Computed values

At the r2SCAN level, Na2Nb4O11 [R-3c] shows an average volume per atom of 12.1 Å³ per atom. When Na2Nb4O11 (C2/c) is measured, the volume is 12.01 Å³/atom (diffraction). At the r2SCAN level, CuHgLi3S8SiSnZn [P2] shows an average volume per atom of 20.7 Å³ per atom. At the LDA level, RhCu3H [P3m1] shows a net magnetic moment μ of 0.00 μB per atom. At the PBEsol ΔSCF, scaled to measurement level, NaYSiO4 [Pnma] shows an estimated energy of the first Ce³⁺ 4f–5d absorption band of 3.50 eV. According to r2SCAN, BaMgSn [P4/nmm] has a heat of formation of -0.70 eV/atom. According to r²SCAN+rVV10, N6Pb2Sc7 [P6_3/mmc] has an average volume per atom of 14.1 Å³ per atom. At the r2SCAN level, IrO3Rb [P6_3/mmc] shows an average volume per atom of 16.5 Å³ per atom. At the r²SCAN, against HSE06's band edges level, a substitutional copper impurity at the magnesium site in CdMg3O4 [Pmmm] shows a defect donor level below the conduction band edge of 2.33 eV, an acceptor charge transition level referenced to the VBM of 3.07 eV and a deepest-level depth for Cu of 1.11 eV. According to r²SCAN+rVV10, BiZr [P6_3/mmc] has a bulk modulus K of 87 GPa. At the HSE06+D3 level, S30W7 [P1] shows a computed band gap including spin-orbit coupling of 2.25 eV. At the LDA level, AgF6V [C2/m] (compare: structure) shows a V_LDA of 13.34 Å³ per atom and a LDA-calculated formation enthalpy ΔHf at 0 K of -2.473 eV/atom. At the r2SCAN level, BiCu4Li2O8 [P2/c] shows a bulk modulus K of 65 GPa. According to r2SCAN, the (011) surface of KCuPtS3 [Cmcm] has a γ_surf of 0.29 J/m². According to Boltzmann equation in PET-MAD, on a structure that the potential relaxed and DFT didn't, As2BaBe2 [I4/mmm] (temperature: 300) has an average phonon thermal conductivity at 300 K from Boltzmann transport with an ML potential of 6.95 W m⁻¹ K⁻¹, a largest principal value of the lattice thermal conductivity tensor at 300 K (machine learning interatomic potential, phonon BTE) of 8.60 W m⁻¹ K⁻¹, a lattice thermal conductivity along the least conductive direction at 300 K (BTE, machine-learned potential) of 3.65 W m⁻¹ K⁻¹, a lattice thermal conductivity anisotropy ratio κ_max/κ_min at 300 K (BTE, machine-learned potential) of 2.36, a direction-averaged LTC in the isotopically pure limit at 300 K (MLP-based phonon BTE) of 6.98 W m⁻¹ K⁻¹ and a mean frequency-normalised phonon linewidth at 300 K from MLIP-based Boltzmann transport of 1.36 %. According to HSE06, O17Sr12Tl10 [P-3m1] has an average volume per atom of 20.0 Å³ per atom. At the r²SCAN+rVV10 level, In8MgSc7Te16 [C2/m] shows a bulk modulus K of 39 GPa.